Calculated properties

[RS-DDH] KLaGeF₆ (#143): computed band gap = 8.1 eV
[GGA-PBEsol] MgZnO2 (P-4m2), -2% uniaxial strain along [001]: computed band gap = 1.9 eV; vs lab value: MgZnO2 (alloy, P63mc): band gap = 4.5 eV (film)
[PBEsol0] Tl₃TeI (#12): computed band gap = 1.3 eV
[SG4] Nb4ZnC2S (P-6m2): computed band gap = 0.0 eV